Calculated properties

ordered Hf₀.₅Zr₀.₅N (P4/mmm, tetragonal) by WC => V/N 12 Å³ per atom
BiSbSe₃ (R3m, rhombohedral) by r²SCAN+D3(BJ) => V/N 28 Å³ per atom
Ga₃AsP₂O₁₂ (C2, monoclinic) by r2SCAN => V/N 13 Å³ per atom
Ce₂NAs (R3̄m, rhombohedral) by PBEsol => V/N 20 Å³ per atom
LiSe (P6₃/mmc, hexagonal) by r²SCAN+rVV10 => V/N 19 Å³ per atom
CoMnP (Pnma, orthorhombic) by PBE => V/N 11 Å³ per atom; vs experimental value: volume 11.63 Å³/atom (diffraction)
caesium magnesium chloride (R3̄m, rhombohedral) by PBEsol+D3(BJ) => V/N 26 Å³ per atom
Tl₃SbS₃ (R3m, rhombohedral) by PBE => V/N 30 Å³ per atom
antimony(III) bromide (R3̄, rhombohedral) by PET-OMAD-S+D3(BJ) (machine-learned potential) => V/N 31 Å³ per atom; vs experimental value: SbBr3 (P212121): volume 34.39 Å³/atom (diffraction)
α-cadmium(II) sulfate (Pmn2₁, orthorhombic) by PBE => V/N 13 Å³ per atom; vs experimental value: volume 12.12 Å³/atom (diffraction)
SrCl2 (Pnnm) by PET-OMAD-S (machine-learned potential) => V/N 33 Å³ per atom; vs experimental value: SrCl2 (Fm-3m): volume 28.23 Å³/atom (diffraction)
Li₄AgCl₅ (I4/mmm, tetragonal) by PBEsol => V/N 18 Å³ per atom
β-brass (CuZn) (Pm-3m) by RPBE => V/N 13 Å³ per atom; vs experimental value: volume 12.77 Å³/atom (diffraction)
BaScAlB₂O₇ (R3, rhombohedral) by PBEsol => V/N 16 Å³ per atom
ordered Ge₀.₁₂₅Si₀.₈₇₅ (Pm, monoclinic) by PET-OMat-S (machine-learned potential) => V/N 21 Å³ per atom
C49 titanium disilicide (Cmcm, orthorhombic) by PBE => V/N 14 Å³ per atom; vs experimental value: TiSi2 (Fddd): volume 14.14 Å³/atom (diffraction)
ordered Si₀.₇₅Ge₀.₂₅ (P4̄m2, tetragonal) by Tersoff (force field) => V/N 21 Å³ per atom
AlB₃N₂AsP (Cm, monoclinic) by r2SCAN => V/N 15 Å³ per atom
ordered Sn₀.₀₆₂₅Ge₀.₀₆₂₅Si₀.₈₇₅ (Amm2, orthorhombic) by GFN1-xTB (tight binding) => V/N 23 Å³ per atom
ordered HgSe₀.₅Te₀.₅ (P3m1, trigonal) by Stillinger-Weber (force field) => V/N 31 Å³ per atom
MgCdSe2 (I-42d) by PBEsol => V/N 27 Å³ per atom
Al₄TaNb₃O₁₆ (Immm, orthorhombic) by PBEsol => V/N 10 Å³ per atom
thallic fluoride (R3̄c, rhombohedral) by PW91 => V/N 17 Å³ per atom; vs experimental value: TlF3 (Pnma): volume 12.25 Å³/atom (diffraction)
ordered Hf₀.₅Zr₀.₅Si (P2₁/m, monoclinic) by PBE => V/N 17 Å³ per atom
Sc₃RuC₄ (Immm, orthorhombic) by PBEsol => V/N 11 Å³ per atom; vs experimental value: volume 11.51 Å³/atom (293 K, diffraction)
dicalcium nitride hydride (P3̄m1, trigonal) by PET-OMAD-S (machine-learned potential) => V/N 16 Å³ per atom; vs experimental value: Ca2NH (Fd-3m): volume 16.28 Å³/atom (293 K, diffraction)
Ga3AsSb2 (P3m1) by PBEsol => V/N 27 Å³ per atom
ordered Al₀.₂₅Ga₀.₇₅P (P4̄3m, cubic) by PBE+D4 => V/N 20 Å³ per atom
Zn6Te4SSe (P-4m2) by PBEsol => V/N 25 Å³ per atom
Bi₂Sb₂Se₃Te₂S (Pm, monoclinic) by PET-MAD-S 1.6+D3(BJ) (machine-learned potential) => V/N 29 Å³ per atom
1T-niobium(IV) selenide (P3̄m1, trigonal) by PBE+D3(BJ) => V/N 21 Å³ per atom; vs experimental value: NbSe2 (P-6m2): volume 22.24 Å³/atom (diffraction)
zinc-blende magnesium selenide by MACE-MPA-0 (machine-learned potential) => V/N 27 Å³ per atom